Simulation summary

Calculations on rhombohedral Na2Hg2CaBi2 (space group R-3m, rhombohedral) (-1% (0001) biaxial strain) with r2SCAN yield a lattice parameter a of 5.173 Å, a c of 26.90 Å, a ρ of 7.233 g/cc, a mean nearest-neighbour (NN) spacing of 3.177 Å, a minimum distance from Bi to its nearest neighbors of 3.085 Å and a longest center-to-vertex distance in the Bi coordination polyhedron of 3.645 Å.
Calculations on rhombohedral Be3HgZn3S7 (space group R3m, rhombohedral) with PBEsol yield a calculated band-gap energy of 1.37 eV.
Calculations on orthorhombic CuSnO2 (space group Imma, orthorhombic) with HSE06+D3 (remark: not the ground state) yield a maximum site-projected spin moment of 0.688 Bohr magnetons.
Calculations on trigonal Sn9Si7 (space group P3m1, trigonal) (-0.75% (0001) biaxial strain) with r2SCAN yield a lattice parameter a of 4.243 Å, a c of 28.48 Å, a ρ of 4.730 g/cc, a mean nearest-neighbour (NN) spacing of 2.574 Å, a minimum distance from Si to its nearest neighbors of 2.348 Å and a longest center-to-vertex distance in the Si coordination polyhedron of 2.632 Å.
Calculations on orthorhombic Mo4Co3Ir (space group Pmm2, orthorhombic) with r2SCAN yield an atomic volume of 13.3 A^3/atom.
With HSE06, we obtain for orthorhombic Fe5Sn2Si (space group Cmmm, orthorhombic) (+3% axial strain in the [010] direction) (remark: not the ground state) a calculated band-gap energy of 0.00 eV.
With MACE-MPA-0 (machine-learned potential), we obtain for trigonal Fe7Mn3 (space group P3m1, trigonal) (remark: without LO-TO splitting) an ω_max(Γ) of 234 1/cm.
With SCAN, we obtain for V2PdCu (space group P4/mmm) (+3% shear strain between [001] and [110]) a density of states within about 0.2 eV of the Fermi energy of 0.807 states/eV per atom, a ⟨vF⟩ of 3.387 10⁵ m/s, an E_strained − E_unstrained of 4.758 meV per atom and a shear stress τ of 3.762 GPa.
Calculations on tetragonal Pd2Ge (space group P4/nmm, tetragonal) with LAK yield a density of states within about 0.2 eV of the Fermi energy of 0.165 states/eV per atom.
With r2SCAN+rVV10, we obtain for monoclinic C10H10I2N2Pd (space group C2/m, monoclinic) a calculated smallest direct gap of 2.009 eV.
With r2SCAN+rVV10, we obtain for C14H14N4O4 (space group P-1) (at 1 GPa) an atomic volume of 8.5 A^3/atom. In the lab, C14H14N4O4 (P-1) at ambient pressure shows a volume of 9.93 Å³/atom (298 K, diffraction).
Calculations on Mn6FeGaO2 (space group Fm-3m) with PBEsol (remark: doubtful: the run may have ended in a false, metastable or unconverged electronic or spin state) yield a formation energy of -0.30 eV atom⁻¹.
Calculations on trigonal SnPbC2 (space group P3m1, trigonal) with r2SCAN+rVV10 yield a density of states within about 0.4 eV of the Fermi energy of 0.149 states/eV per atom.
Calculations on tetragonal RbLiMgSe2 (space group I-4m2, tetragonal) with HSE06 (remark: doubtful: it includes the strain energy of another functional's geometry) yield a formation energy of -1.43 eV atom⁻¹.
Calculations on trigonal Ga3AlTeSe3 (space group P3m1, trigonal) (at 1 gigapascals) with r2SCAN+D3(BJ) yield an atomic volume of 25.2 A^3/atom.
With HSE06+D3, we obtain for monoclinic C2H6Cd (space group P2_1/c, monoclinic) (at 1 gigapascals) a lattice parameter a of 7.028 Å, a unit cell dimension b of 7.485 Å, a c of 7.557 Å, a ρ of 2.678 g/cc, a mean nearest-neighbour (NN) spacing of 1.206 Å and a minimum distance from Cd to its nearest neighbors of 2.128 Å.
Calculations on trigonal WMoCo (space group P3m1, trigonal) with rSCAN (remark: doubtful: it includes the strain energy of another functional's geometry) yield a formation energy of 0.38 eV atom⁻¹.
With PBEsol, we obtain for Pt3Cu4 (space group R3m) an atomic volume of 13.2 A^3/atom.
Calculations on Sc2TiIn (space group P4/mmm) (on the lattice of Sc2ZrIn) with MS0 yield a density of states within about 0.2 eV of the Fermi energy of 1.072 states/eV per atom and a ⟨vF⟩ of 2.873 10⁵ m/s.
With PBEsol, we obtain for orthorhombic Mo3Co3Ni2 (space group Pmm2, orthorhombic) an atomic volume of 12.3 A^3/atom.
Calculations on tetragonal VNi5As (space group P4/mmm, tetragonal) with SevenNet-0 (machine-learned potential) yield an elastic stiffness constant C44 of 77.58 GPa, a νH of 0.369, an aggregate compressional wave velocity VP of 5.754 km s⁻¹, a transverse acoustic velocity vT in polycrystalline form of 2.622 km s⁻¹ and a θD from elastic constants of 381.3 K.
With HSE06, we obtain for Nb4Mo3Ni2 (space group P-3m1) (on the lattice of Nb4Mo3Ru2) a density of states within about 0.2 eV of the Fermi energy of 0.893 states/eV per atom.
With r2SCAN, we obtain for hexagonal MnCo3 (space group P6_3/mmc, hexagonal) (+2% biaxial strain in (0001), no Poisson relaxation) a magnetic moment of 2.26 μB per atom. Experiment gives unstrained Co0.75Mn0.25 (alloy, Fm-3m) a saturation moment per atom of 0.5 μB (magnetisation).
With HSE06, we obtain for monoclinic VSnPtTe6 (space group Cm, monoclinic) a calculated band-gap energy of 0.00 eV.
With r2SCAN, we obtain for γ-manganese dioxide (space group C2/m, monoclinic) (remark: not the ground state) a magnetic moment of 1.00 μB per atom.
Calculations on AlAsO4 (space group C2221) (-1% biaxial strain in the (001) plane) with HSEsol yield a calculated band-gap energy of 6.14 eV.
With PBEsol+SOC, we obtain for orthorhombic InGaSb2 (space group Cmmm, orthorhombic) a density of states within about 0.2 eV of the Fermi energy of 0.504 states/eV per atom.
Calculations on In4GaBN6 (space group P3) with SevenNet-l3i5+D3(BJ) (machine-learned potential) yield a bulk modulus K of 148 GPa.
With HSE06, we obtain for rhombohedral magnesium cyanamide (MgCN2) (space group R-3m, rhombohedral) (-2% axial strain in the [0001] direction) an effective mass of electrons of 0.87 mₑ.
With r2SCAN, we obtain for monoclinic W2MoAl7Co (space group Cm, monoclinic) a formation energy of -0.16 eV atom⁻¹.
Calculations on CCl4 (space group C2/c) (at 8 GPa) with HSE06+BSE yield a binding energy of the lowest Q = 0 exciton of 1.528 eV and an index of refraction at 589 nm (excitons included) of 1.994.
Calculations on Cs2K4I5Br (space group Amm2) (+3.6% shear strain between [001] and [010]) with HSE06 yield a calculated band-gap energy of 4.77 eV.